First-principles data

| crystal | symmetry | case | theory | result | lab value |
|---|---|---|---|---|---|
| bixbyite In$_{2}$O$_{3}$ | Ia$\bar{3}$, cubic | +2.4% biaxial strain in (001), no Poisson relaxation | DFT (r2SCAN) | lowest optical phonon at the zone centre (negative if imaginary) 99.55 cm⁻¹; mean electronic relative permittivity 4.502; long-wavelength refractive index (mean over directions) 2.122 | unstrained In2O3 (Ia-3): electronic permittivity 4.5, refractive index 2.0778 (at 643.8 nm, minimum-deviation prism) |
| PH$_{4}$Br | P4/nmm, tetragonal | strained +4.5% in shear between [100] and [001] | DFT-LDA | lowest optical phonon at the zone centre (negative if imaginary) 58.67 cm⁻¹ | - |
| Ir$_{6}$Zn$_{3}$Al$_{2}$Ga | Immm, orthorhombic | strained +1.2% in shear between [001] and [010] | DFT (r2SCAN) | lowest optical phonon at the zone centre (negative if imaginary) 85.00 cm⁻¹ | - |
| YZnBC | P4/nmm, tetragonal | - | DFT (PBEsol) | lowest optical phonon at the zone centre (negative if imaginary) 111.5 cm⁻¹; resistivity from phonons at 300 K (in the basal plane) 23.44 μΩ cm; resistivity from phonons at 300 K (along c) 21.36 μΩ cm; electron-phonon coupling constant λ 0.536; electrons' mean free path at 300 K 6.560 nm | - |
| CuCd | Pnma | on the lattice of PdCd | hybrid DFT (HSE06) | lowest optical phonon at the zone centre (negative if imaginary) 47.29 cm⁻¹ | - |
| Ti$_{3}$NiCu$_{8}$ | P$\bar{3}$m1, trigonal | - | PET-OMat-S (machine-learned potential) | lowest optical phonon at the zone centre (negative if imaginary) -109.0 cm⁻¹ | - |
| Cu3Au-type Ni$_{3}$Mn | - | fixed Ni$_{3}$Pd cell | DFT (r2SCAN) | lowest optical phonon at the zone centre (negative if imaginary) 195.9 cm⁻¹ | - |
| ZrPd$_{2}$P$_{2}$ | P$\bar{3}$m1, trigonal | - | hybrid DFT (HSE06) | lowest optical phonon at the zone centre (negative if imaginary) 126.8 cm⁻¹ | - |
| Cu2SnS2Se | Imm2 | - | PET-MAD-S 1.6 (machine-learned potential) | lowest optical phonon at the zone centre (negative if imaginary) 64.34 cm⁻¹; mean lattice thermal conductivity at 300 K 3.809 W/(m K); mean lattice thermal conductivity at 300 K with a single isotope of each element 3.850 W/(m K) | - |
| CoNiGeSi$_{3}$ | R3m, rhombohedral | -0.8% strain applied along the [0001] axis | DFT (r2SCAN) | lowest optical phonon at the zone centre (negative if imaginary) 101.7 cm⁻¹ | - |
| CaGeO$_{3}$ perovskite | Pnma, orthorhombic | - | DFT (PBEsol) | lowest optical phonon at the zone centre (negative if imaginary) 141.5 cm⁻¹; mean electronic relative permittivity 4.556; long-wavelength refractive index (mean over directions) 2.135 | - |
| BaTa$_{2}$O$_{6}$ | P$\bar{3}$1m, trigonal | (0001)-plane biaxial strain: +0.8% | DFT (PBEsol) | lowest optical phonon at the zone centre (negative if imaginary) 29.21 cm⁻¹; mean lattice thermal conductivity at 300 K 3.277 W/(m K); lattice thermal conductivity across the c axis at 300 K 4.029 W/(m K); lattice thermal conductivity along the c axis at 300 K 1.774 W/(m K); mean lattice thermal conductivity at 300 K with a single isotope of each element 3.281 W/(m K) | - |